With PBE, we obtain for PdNi2 in I4/mmm, #139 (spins alternating (110) planes) a largest spin moment on one atom of 0.342 μB and an energy relative to the ferromagnetic start of 61.12 meV per Ni atom. Calculations on ordered Ga0.5Al0.5N in R3m, #160 (R3m order with 25% unlike pairs) with LDA (remark: doubtful: it includes the strain energy of another functional's geometry) yield an energy relative to the R3m order with 38% unlike pairs of 1.277 meV/atom. With PBE, we obtain for ordered Hf0.5Zr0.5O2 in P-4m2, #115 (-0.75% biaxial strain in the (001) plane) a lattice constant a of 3.578 Å, a lattice constant c of 5.272 Å, a density of 8.208 g/cm³, a mean distance to the nearest neighbour of 2.064 Å, a shortest distance from O to its first shell of neighbours of 2.059 Å and a longest distance from O to its first shell of neighbours of 2.070 Å. With PBE, we obtain for In2GaAl3N6 in Cm (-1.5% biaxial strain in the (001) plane) a calculated band gap of 1.86 eV. With MS2, we obtain for an atomically thin sheet of VSSe a largest spin moment on one atom of 1.017 μB. Calculations on Na3NbO8 in I-42m, #121 (+1% biaxial strain in the (001) plane) with PET-OMAD-S (machine-learned potential) yield an energy relative to the unstrained cell of 0.965 meV/atom and a mean in-plane stress, positive in tension of 1.226 GPa. With PBEsol, we obtain for ordered Ga0.5Al0.5As0.5Sb0.5 in P3m1, #156 (+2% biaxial strain in the (0001) plane) a lowest optical phonon at the zone centre (negative if imaginary) of 47.58 cm⁻¹. Calculations on Mg4CuSe5 in I4/mmm (+1.5% biaxial strain in the (001) plane) with PW91 yield a density of states within about 0.2 eV of the Fermi level of 0.329 states/eV per atom. Calculations on ordered W0.75Mo0.25O3 in Pmm2, #25 (+1.5% biaxial strain in the (100) plane, other dimensions held) with HSE06@PBE yield a calculated smallest direct gap of 1.978 eV. With PBE, we obtain for HfTiNbN3 in P3m1, #156 (-2.4% biaxial strain in the (0001) plane) a density of states within about 0.2 eV of the Fermi level of 0.398 states/eV per atom, an energy relative to the unstrained cell of 17.02 meV/atom and a mean in-plane stress, positive in tension of -10.48 GPa. With r2SCAN, we obtain for Ca2HfO4 in Pbam, #55 a formation energy of -3.60 eV per atom. With HSE06@PBE, we obtain for an atomically thin sheet of Sn3PbO4 (+1.6% uniaxial strain in its plane, at right angles to a shortest lattice vector, other dimensions held) (remark: doubtful) an electron affinity of 2.48 eV. Experiment gives TiP (P63/mmc) a formation enthalpy of -283 kJ/mol (hexagonal, 298 K). With RPBE, we obtain for TiP in P63/mmc, #194 a formation energy of -1.19 eV per atom. Calculations on ZnSiO3 in C2/m, #12 (at 6 GPa) with PBE yield a calculated smallest direct gap of 2.885 eV. As measured, unstrained AlPO4 (berlinite, P3121) has a density of 2.62 g/cm³ (calculated from X-ray cell). Calculations on AlPO4 in I-4 (-1.2% uniaxial strain along [110]) with PBEsol yield a lattice constant c of 7.440 Å, a density of 2.163 g/cm³, a mean distance to the nearest neighbour of 1.568 Å, a shortest distance from O to its first shell of neighbours of 1.533 Å, a longest distance from O to its first shell of neighbours of 1.534 Å and a mean transverse strain of 0.071 %. Calculations on Sr2ZnTeO6 in C2/m, #12 (+0.75% biaxial strain in the (001) plane) with PBEsol yield an electron effective mass of 0.38 electron masses. With PBE+D3(BJ)+SOC, we obtain for BaSi in Cmcm a density of states within about 0.2 eV of the Fermi level of 0.319 states/eV per atom. Calculations on LaY4N5 in R-3m, #166 (+2% biaxial strain in the (0001) plane) with PBE (remark: without LO-TO splitting) yield a highest zone-center phonon of 510 cm⁻¹. Calculations on Mg2Pb in Fm-3m, #225 with PET-OMat-S (machine-learned potential) (remark: without LO-TO splitting) yield a highest zone-center phonon of 194 cm⁻¹. With PBEsol, we obtain for CSi5N8 in I-4 (-0.5% uniaxial strain along [001]) a lattice constant a of 6.380 Å, a lattice constant c of 6.133 Å, a density of 3.519 g/cm³, a mean distance to the nearest neighbour of 1.645 Å, a shortest distance from C to its first shell of neighbours of 1.530 Å and a longest distance from C to its first shell of neighbours of 1.530 Å. Calculations on MnGa2SiO6 in P-6m2, #187 (on the lattice of MnGa2GeO6) with PBE yield a magnetic moment of 0.46 μB per atom. Calculations on Sn2InTaO6 in P4/mmm, #123 with PBE yield a volume of 14.0 Å³ per atom. Calculations on Fe2CoNi in P4/mmm, #123 (+0.5% biaxial strain in the (001) plane) with MACE-MPA-0 (machine-learned potential) yield a volume of 11.7 Å³ per atom. With PBEsol, we obtain for D03 Fe3Ga in Fm-3m, #225 (at 5 GPa) a magnetic moment of 1.46 μB per atom. With SevenNet-l3i5 (machine-learned potential), we obtain for Mg7La in P4/mmm, #123 (-1% biaxial strain in the (001) plane) an energy relative to the unstrained cell of 0.253 meV/atom and a mean in-plane stress, positive in tension of -0.162 GPa. In experiments on unstrained CaMgSi2O6 (C2/c), the volume is 10.98 Å³/atom (diffraction). With MACE-MPA-0+D3(BJ) (machine-learned potential), we obtain for diopside (CaMgSi2O6) in C2/c (+1% biaxial strain in the (001) plane) a volume of 11.3 Å³ per atom. With SevenNet-l3i5 (machine-learned potential), we obtain for RhCo in P-6m2, #187 (+1.2% biaxial strain in the (10-10) plane) a volume of 12.7 Å³ per atom. With PBEsol, we obtain for TaHfCN in R3m a density of states within about 0.2 eV of the Fermi level of 0.290 states/eV per atom and a mean Fermi velocity of 7.884 10⁵ m/s. With PBEsol, we obtain for Mg2AsI in R3m, #160 (+1.5% biaxial strain in the (0001) plane) a lowest optical phonon at the zone centre (negative if imaginary) of 41.89 cm⁻¹. Calculations on an atomically thin sheet of ordered InTe0.5Se0.25S0.25 (+1.5% uniaxial strain along a shortest lattice vector, other dimensions held) with PBE yield an energy relative to the unstrained cell of 0.819 meV/atom and a uniaxial stress, positive in tension of 0.664 N/m. With PBE, we obtain for Sn9Si3O16 in C222 (+3% biaxial strain in the (001) plane) an electron effective mass of 0.53 electron masses. With PBE, we obtain for NiPb3P4 in I-42m (+2% biaxial strain in the (100) plane) a density of states within about 0.2 eV of the Fermi level of 0.309 states/eV per atom, an energy relative to the unstrained cell of 4.133 meV/atom and a mean in-plane stress, positive in tension of 1.196 GPa.